Simulation summary

- trigonal MgLaNi2P2 in P-3m1, #164: r²SCAN average volume per atom 16 Å³ per atom
- NiCu2Al in I4/mmm: r²SCAN+rVV10 average DOS within approximately ±0.2 eV of the Fermi level 0.400 states/eV per atom, mean magnitude of the group velocity on the Fermi surface 7.381 10⁵ m/s
- monoclinic Cu2InGaO4 in P2/m, #10: PET-OMAD-S (machine-learned potential) lowest zone-centre optic mode frequency (negative when imaginary) 49.74 1/cm
- tetragonal CdAl2Te4 in I422, #97: PET-OMAD-S (machine-learned potential) average volume per atom 29 Å³ per atom
- rhombohedral LiMgBi in R-3m, #166: r²SCAN vt (polycrystal) 2.130 km/s, θD from the mean sound velocity 236.3 K
- tetragonal K2PtF4Cl2 in I4/mmm, #139: r²SCAN density ρ 4.036 g/cc, average nearest-neighbor distance 2.286 angstrom, a-axis lattice constant 6.466 angstrom, unit cell dimension c 8.269 angstrom, mean distance d_avg of the 12 nearest atoms from the K site 3.147 angstrom
- triclinic Cs2Zn3Zr2S8 in P-1, #2: r²SCAN average high-frequency dielectric constant 4.988, directionally averaged long-wavelength refractive index 2.233
- rhombohedral thallium bismuth ditelluride (TlBiTe2) in R3m, #160: PET-OMat-S (machine-learned potential) (remark: without LO-TO splitting) ω_max(Γ) 113 1/cm
- orthorhombic Fe2InB2 in Cmmm, #65, keeping the Fe2AlB2 lattice: PBEsol calculated VBM–CBM gap 0.0 eV
- trigonal Hf3ZrS2 in P-3m1, #164: PBEsol formation energy per atom -1.1 eV per atom
- rhombohedral SnPb3Se2Te2 in R3m, #160: r²SCAN (remark: doubtful: it includes the strain energy of another functional's geometry) formation energy per atom -0.5 eV per atom
- AgFeO2 in I-42d: HISS (remark: without LO-TO splitting) ω_max(Γ) 757 1/cm; vs measured: AgFeO2 (3R delafossite, R-3m): highest zone-centre phonon 645 cm⁻¹ (single crystal, 300 K, Raman spectroscopy)